Computed values

| crystal | space group | case | theory | remark | result | experimental value |
|---|---|---|---|---|---|---|
| antifluorite K2Te | - | - | GGA-PBEsol | - | volume 44 Å^3/atom | volume 45.15 Å³/atom (diffraction) |
| GaBNP | P3m1 | +3.6% biaxial strain in the (0001) plane | GGA-PBEsol | - | transverse acoustic velocity vT in polycrystalline form 5.080 km/s; ΘD (elastic) 717.6 K | - |
| NbO | Pm-3m | at 1.5 gigapascals | GGA-PBEsol | - | incompressibility 273 GPa | - |
| TaNbC2 | P4/mmm | - | GGA-PBEsol | - | incompressibility 334 GPa | - |
| antifluorite K2S | - | +2% strain applied along the [111] axis | GW (G₀W₀@LDA) | - | calculated band-gap energy 4.1 eV | - |
| RbO | P63/mmc | - | GGA-PBEsol | without LO-TO splitting | ω_max(Γ) 807 cm-1 | RbO (Immm): highest zone-centre phonon 782 cm⁻¹ (powder, Raman) |
| cubic ZnS | - | -0.8% strain applied along the [111] axis | GGA-PBEsol | - | calculated lowest direct bandgap 2.066 eV | unstrained ZnS (sphalerite, F-43m): band gap 3.6 eV (at Γ) |
| GaBAs2 | R3m | - | r²SCAN | - | volume 18 Å^3/atom | - |